DFT results

DFT (PBEsol) run on Li3Ga2 (space group R-3m), [0001]–[11-20] shear strain: +1.8% finished: resistivity at 300 K = 12 μΩ cm
DFT (PBEsol) run on rock-salt YSe (remark: doubtful) finished: resistivity at 300 K = 30 μΩ cm
r2SCAN meta-GGA run on CrB-type CaSi, (001) in-plane biaxial strain of +1.6% finished: resistivity at 300 K = 40 μΩ cm [measured: unstrained CaSi (Cmcm): resistivity = 282 μΩ cm (polycrystal, 273 K)]
DFT (PBEsol) run on VNbN2 (space group P-6m2) finished: resistivity at 300 K = 20 μΩ cm
r2SCAN meta-GGA run on L12 Zr3Al, at p = 8 GPa finished: resistivity at 300 K = 31 μΩ cm [measured: Zr3Al (Pm-3m) at ambient pressure: resistivity = 93 μΩ cm (293 K)]
DFT (PBEsol) run on ZrTi2C3 (space group P-3m1) finished: resistivity at 300 K = 15 μΩ cm
DFT (PBEsol) run on osbornite (TiN), +2.4% [111] uniaxial strain finished: resistivity at 300 K = 15 μΩ cm [measured: unstrained TiN (Fm-3m): resistivity = 21.7 μΩ cm (bulk)]
r2SCAN meta-GGA run on anti-CdI2-type Ta2C, at p = 9 GPa finished: resistivity at 300 K = 13 μΩ cm [measured: Ta2C (P-3m1) at ambient pressure: resistivity = 49 μΩ cm (293 K)]
DFT (PBEsol) run on TiAgAl (space group I4mm) finished: resistivity at 300 K = 15 μΩ cm
DFT (PBEsol) run on ZrTiN2 (space group P-6m2) finished: resistivity at 300 K = 16 μΩ cm
DFT (PBEsol) run on TiTaC2 (space group R-3m) finished: resistivity at 300 K = 14 μΩ cm
DFT (PBEsol) run on TaHf2C3 (space group P-3m1), on the lattice of TaNb2C3 finished: resistivity at 300 K = 13 μΩ cm
DFT (PBEsol) run on rutile-type RuO2, +1% axial strain along [001] at fixed cross-section finished: resistivity at 300 K = 38 μΩ cm [measured: unstrained RuO2 (P42/mnm): resistivity = 35 μΩ cm]
DFT (PBEsol) run on Ni2GeSi (space group Pmm2) finished: resistivity at 300 K = 10 μΩ cm
DFT (PBEsol) run on B20 PdAl finished: resistivity at 300 K = 14 μΩ cm
DFT (PBEsol) run on YNi2P2 (space group I4/mmm) finished: resistivity at 300 K = 16 μΩ cm